Simulation summary

compound  space group  system  functional  volume per atom [A^3/atom]  measured
ordered CdS0.2Se0.2Te0.6  R3m, No. 160  uniaxially strained by +1.6% along [0001]  HSE06 hybrid DFT  32.2  -
InZnAgPd  F-43m, No. 216  -  HSE12  16.8  -
ZnCo4Cr3  R-3m, No. 166  -  DFT (PBEsol)  11.1  -
CuAl2W  P4/mmm, No. 123  -  DFT (PBEsol)  14.1  -
SnCd4Se2Te3  R3m, No. 160  -  PET-OMAD-S (machine-learned potential)  25.7  -
Hf3Nb5Ru4  I4/mmm  +2% uniaxial strain along [001]  HSE06 hybrid DFT  17.3  -
wurtzite BeTe  P63mc  at 2 GPa  DFT (PBEsol)  21.4  -
PdTaS2  P-6m2, No. 187  -  DFT (PBEsol)  17.2  -
NiAlP  I4/mmm, No. 139  -  r2SCAN+rVV10  13.0  -
1T-hafnium diselenide  -  uniaxially strained by +1% along [0001]  r2SCAN+D3(BJ)  25.3  -
Zn2Ag2MgSr  P-3m1, No. 164  -  HSE06 hybrid DFT  22.5  -
V3Ba2O9  P21, No. 4  (001) in-plane biaxial strain of -0.5%  DFT (PBEsol)  14.5  unstrained V3Ba2O9 (P21): volume = 14.70 Å³/atom (diffraction)
PdCoSrBaN  Imma, No. 74  -  DFT (PBEsol)  20.8  -
SnAg2SSe2  Cmc21, No. 36  -  PET-OMat-S (machine-learned potential)  27.4  -
ordered Cd0.75Hg0.25S  R3m, No. 160  -  PET-OMat-S (machine-learned potential)  26.3  -
AlSnS2  R-3m  -  PET-OMAD-S (machine-learned potential)  20.8  -